DFT results

We ran PET-OMat-S (machine-learned potential) on SrCu2S2 (space group I4/mmm) and found that its average volume per atom is 18.0 Å³/atom.
When dhcp Cu is calculated with EAM (force field), the average volume per atom is 11.9 Å³/atom. When Cu (Fm-3m) is measured, the volume is 11.81 Å³/atom (diffraction).
When Au3In2Sb (space group C2/m) is calculated with PET-OMAD-S (machine-learned potential), the average volume per atom is 21.2 Å³/atom.
When CuAu-ordered Ga2PAs is calculated with PBE+D3(BJ), the average volume per atom is 21.6 Å³/atom.
When SrTiO3 (space group P4mm) is calculated with CHGNet 0.3.0 (machine-learned potential), the average volume per atom is 12.4 Å³/atom. When SrTiO3 (Pm-3m) is measured, the volume is 11.91 Å³/atom (diffraction).
When Ba2YCu3O8 (space group P4/mmm) (-1% (001) biaxial strain) is calculated with SevenNet-l3i5 (machine-learned potential), the average volume per atom is 12.7 Å³/atom.
When GeTe (space group P63/mmc) is calculated with r²SCAN, the average volume per atom is 33.4 Å³/atom. As measured, GeTe (Fm-3m) has a volume of 27.16 Å³/atom (diffraction).
When SnC (space group P63mc) is calculated with WC, the average volume per atom is 15.9 Å³/atom.
When CdSiCS (space group P3m1) ([0001] axis strained uniaxially by -1.5%) is calculated with PBE, the average volume per atom is 15.8 Å³/atom.
When Zn2GaAl3O8 (space group Cm) is calculated with LDA, the average volume per atom is 9.8 Å³/atom.
When Hf2ZrTaO8 (space group Pmm2) (+1% biaxial strain in the (001) plane) is calculated with MACE-MPA-0 (machine-learned potential), the average volume per atom is 11.4 Å³/atom.
We ran r²SCAN on 19H-SiC (space group P3m1) (+0.75% biaxial strain in the (11-20) plane) and found that its average volume per atom is 10.5 Å³/atom. Measurements on unstrained SiC (P3m1) find a volume of 10.34 Å³/atom (diffraction).
When Gd2PtAl6Si4 (space group R-3m) is calculated with PBE+U, the average volume per atom is 19.8 Å³/atom. As measured, it has a volume of 19.64 Å³/atom (293 K, diffraction).
When Ti5C2N3 (space group R-3m) is calculated with PET-MAD-S 1.6 (machine-learned potential), the average volume per atom is 9.8 Å³/atom.
We ran SevenNet-0 (machine-learned potential) on Sr2FeTaO6 (space group P4/mmm) and found that its average volume per atom is 13.1 Å³/atom. In the lab, Sr2FeTaO6 (P21/c) shows a volume of 12.57 Å³/atom (diffraction).
We ran r²SCAN+D3(BJ) on tetragonal PbO (-1.5% (001) biaxial strain) and found that its average volume per atom is 19.7 Å³/atom. Experiment gives unstrained PbO (P4/nmm) a volume of 19.67 Å³/atom (182 K, diffraction).